Simulation summary

* chromium diantimonide (I4/mcm): LDA theoretical band gap 0.00 eV [experiment: CrSb2 (marcasite, Pnnm): band gap 0.07 eV]
* Ba3FeBi2O9 (P-3m1), at 6 GPa: HSE06 theoretical band gap 0.00 eV
* PtSeBr2 (P21/m): rVV10 theoretical band gap 0.90 eV
* LuSeO3F (P21/m): r2SCAN theoretical band gap 4.35 eV
* H4NF (P-43m): r2SCAN theoretical band gap 7.38 eV
* NbRuPtAl (I-4m2): PBEsol theoretical band gap 0.00 eV
* rhombohedral Ca3SiO5 (R3m), +0.5% uniaxial strain along [0001]: MS2 theoretical band gap 3.50 eV
* FrPtClF5 (Cm): PBEsol theoretical band gap 0.00 eV